When TiVSe4 (P2/m) is calculated with r2SCAN+rVV10, the mean atomic volume is 21.2 Å³/atom.
We ran r²SCAN on AgSn12Si16P3 (P1) and found that its mean atomic volume is 25.0 Å³/atom.
When SrTiGeO5 (P21/c) is calculated with r²SCAN, the mean atomic volume is 12.8 Å³/atom. Experiment gives it a volume of 12.75 Å³/atom (diffraction).
We ran HSEsol on Tl24CaZn7Cl40 (I-4m2) and found that its mean atomic volume is 27.6 Å³/atom.
When monoclinic C3Nb2Tc2 (C2/m) is calculated with r²SCAN, the mean atomic volume is 11.9 Å³/atom.
When T′-CuLa2O4 (I4/mmm) is calculated with r2SCAN+rVV10, the mean atomic volume is 14.2 Å³/atom. When CuLa2O4 (Cmce) is measured, the volume is 13.63 Å³/atom (diffraction).
When Ti5NbRh6 (Immm) is calculated with r²SCAN, the mean atomic volume is 14.8 Å³/atom.
When orthorhombic O9Pb3Ti2Zr (Pmm2) is calculated with r²SCAN, the mean atomic volume is 13.6 Å³/atom.
When hexagonal BrHSZn (P6_3mc) is calculated with r2SCAN+rVV10, the mean atomic volume is 18.5 Å³/atom.
When orthorhombic IrNb36Si23 (Pmm2) is calculated with r²SCAN, the mean atomic volume is 15.9 Å³/atom.
We ran r²SCAN on NaSr3RuO6 (R-3c) and found that its mean atomic volume is 14.0 Å³/atom. In experiments on it, the volume is 13.94 Å³/atom (diffraction).
We ran HSEsol on triclinic B8F32Ga7Re (P1) and found that its mean atomic volume is 15.5 Å³/atom.
We ran r²SCAN on trigonal Bi8Ca8CdCl48K7 (P-3) and found that its mean atomic volume is 32.1 Å³/atom.
When tetragonal Ag7LiNb4O24Ta4 (I4mm) is calculated with HSE06, the mean atomic volume is 12.4 Å³/atom.
We ran r²SCAN on orthorhombic Cu4Sm3Sn4 (Immm) and found that its mean atomic volume is 21.2 Å³/atom.
When monoclinic HfN6Sc5 (C2/m) is calculated with r²SCAN, the mean atomic volume is 11.4 Å³/atom.